Computed values

- Hf1 O6 Te1 Zn1 (P321): r2SCANh calculated least direct gap 4.57 eV, calculated band gap with spin-orbit coupling 4.40 eV, density 7.35 g/cm³, energy above competing phases 48 meV/atom
- KMg2AlSe4 (I-42m): DFT-HSE06 calculated least direct gap 2.98 eV
- LiLu2NbO6 (R3): DFT-HSE06 calculated least direct gap 5.80 eV, density 7.16 g/cm³
- O4 Pb1 Si1 (I41/amd): DFT-r2SCAN calculated least direct gap 0.89 eV
- Cl5 K2 Mn1 (I4mm): r2SCAN+U calculated least direct gap 1.08 eV
- As2 Ni1 Rb2 (Pnma): DFT-HSE06 calculated least direct gap 2.04 eV
- K2Ti6O13 (potassium hexatitanate) (Cm): r2SCAN+rVV10 calculated least direct gap 3.11 eV; vs experiment: K2Ti6O13 (C2/m): band gap 3.5 eV (powder)
- Cl2 Ga2 O5 Sr3 (I4/mmm): DFT-HSE06 calculated least direct gap 4.32 eV
- Ca1 F6 Ni1 Rb2 (P4/mmm): r2SCAN+U calculated least direct gap 4.98 eV
- Ca2 H5 Rh1 (I4mm): DFT-HSE06 calculated least direct gap 1.45 eV
- La1 Lu1 Se3 (Cmcm): r2SCANh calculated least direct gap 1.81 eV, density 6.84 g/cm³, energy above competing phases -6 meV/atom
- Ge1 K2 Li2 S4 (C222): DFT-HSE06 calculated least direct gap 4.00 eV, density 2.20 g/cm³, energy above competing phases 19 meV/atom
- Cu9 H2 O20 P4 (P-1): DFT-HSE06 calculated least direct gap 3.66 eV
- O2 Pb3 Te1 (P21/m): DFT-PBE calculated least direct gap 1.22 eV
- Ra2ZnSb2 (Ibam): DFT-HSE06 calculated least direct gap 1.10 eV
- Cs2NaTlW2O8 (P-3m1): DFT-HSE06 calculated least direct gap 6.09 eV, density 5.70 g/cm³, energy above competing phases 30 meV/atom
- B6 K1 P1 Si1 (R3m): DFT-HSE06 calculated least direct gap 3.81 eV
- davemaoite (monocalcium silicate) (Pm-3m): r2SCAN0 calculated least direct gap 8.65 eV, density 4.31 g/cm³, energy above competing phases 189 meV/atom; vs experiment: density 4.258 g/cm³ (cubic perovskite, 298 K, zero-pressure value from equation-of-state fit, DAC X-ray diffraction)
- BaPo (barium polonide) (Fm-3m): r2SCAN+rVV10 calculated least direct gap 2.17 eV
- Br3 I2 Ta1 (Pmmn): DFT-HSE06 calculated least direct gap 2.83 eV
- Bi1 Lu1 O3 (P4/nmm): r2SCANh calculated least direct gap 1.28 eV, density 9.25 g/cm³
- BiCuSCl2 (Cmcm): DFT-HSE06 calculated least direct gap 1.69 eV; vs experiment: band gap 1.44 eV (polycrystal, optical transmission)
- theta-Al2O3 (C2/m): DFT-HSE06 calculated least direct gap 6.88 eV; vs experiment: Al2O3 (α, R-3c): band gap 8.7 eV (single crystal)
- Cu1 Li2 O4 Zr1 (Cccm): DFT-r2SCAN calculated least direct gap 1.54 eV
- Au2 Mg1 O4 (I41/amd): DFT-HSE06 calculated least direct gap 3.43 eV
- Cl6 Ni1 Pd2 (C2/m): r2SCAN+U calculated least direct gap 1.32 eV
- MgMoO3(SeO3) (P213): DFT-HSE06 calculated least direct gap 4.98 eV, density 3.51 g/cm³
- Mg1 P4 Si2 Zn1 (P2221): DFT-HSE06 calculated least direct gap 2.00 eV
- As2 Cd1 La1 Li1 (P3m1): DFT-HSE06 calculated least direct gap 1.56 eV
- VCl3 (vanadium trichloride) (R-3): DFT-HSE06 calculated least direct gap 2.70 eV; vs experiment: VCl3 (R-3): band gap 2.08 eV (film, 1 layer, 4.3 K, scanning tunnelling spectroscopy)
- In2 P2 Zn1 (P-6m2): DFT-HSE06 calculated least direct gap 1.44 eV
- F7 Li1 Mg1 V1 (C2): r2SCAN+U calculated least direct gap 1.12 eV